| formula | space group | measured | method | atomic volume [Å³ per atom] |
|---|---|---|---|---|
| NiSiP | P2<sub>1</sub>3, cubic | - | r²SCAN | 14.0 |
| EuPt2In | Cmc21 | - | GGA-PBE | 21.4 |
| Ta<sub>5</sub>C<sub>2</sub>PS<sub>2</sub> | P3m1, trigonal | - | r²SCAN | 15.5 |
| Li<sub>2</sub>Co<sub>3</sub>S<sub>4</sub> | C2/c, monoclinic | - | r²SCAN | 18.4 |
| Cs3FeF5 | C2/c | - | r²SCAN+U | 22.9 |
| Sr<sub>2</sub>Cu<sub>3</sub>O<sub>4</sub>Cl<sub>2</sub> | I4/mmm, tetragonal | volume = 17.07 Å³/atom (diffraction) | GGA-PBE | 18.0 |
| LiMn(O<sub>2</sub>)(PO<sub>4</sub>) | P4<sub>2</sub>/m, tetragonal | - | HSE | 10.4 |
| YAc<sub>3</sub>Te<sub>6</sub> | P2<sub>1</sub>/m, monoclinic | - | r²SCAN+rVV10 | 35.5 |
| TlHgO<sub>2</sub>Cl | C2/m, monoclinic | - | HSE | 20.7 |
| rock-salt rubidium bromide | - | volume = 40.65 Å³/atom (diffraction) | HSEsol | 40.1 |
| Bi<sub>2</sub>PtO<sub>4</sub> | C2/c, monoclinic | - | r²SCAN+rVV10 | 15.8 |
| caesium telluride | I4<sub>1</sub>/amd, tetragonal | - | GGA-PBE | 85.4 |
| Li<sub>2</sub>AgNbO<sub>4</sub> | Cmcm, orthorhombic | - | r²SCAN | 13.2 |
| NaLiGeO<sub>3</sub> | C2/m, monoclinic | - | r²SCAN | 9.4 |
| CsSnI3 | R-3 | CsSnI3 (Pnma): volume = 43.59 Å³/atom (300 K, diffraction) | HSE | 56.0 |
| ThNiBeSi<sub>2</sub> | I-4m2, tetragonal | - | r²SCAN | 15.5 |
| Sc<sub>2</sub>Cu<sub>2</sub>In | P4/mbm, tetragonal | - | r²SCAN | 17.9 |
| CeThBr<sub>7</sub> | R3m, rhombohedral | - | r²SCAN+U | 32.9 |
| chalcopyrite CdSnP2 | I-42d | - | r²SCAN | 25.5 |
| Ag2PbHg2O4 | P4/nbm | - | r²SCAN+rVV10 | 16.9 |
| NaMnVO<sub>4</sub> | P-1, triclinic | NaMnVO4 (Pnma): volume = 12.49 Å³/atom (293 K, diffraction) | r²SCAN+U | 13.0 |
| TlPbBi2 | P-6m2 | - | r²SCAN | 36.3 |
| Mg<sub>4</sub>Mn<sub>2</sub>TiO<sub>8</sub> | I4/mmm, tetragonal | - | r²SCAN+U | 10.6 |
| TiZnGa<sub>2</sub> | P4/mmm, tetragonal | - | r²SCAN | 14.8 |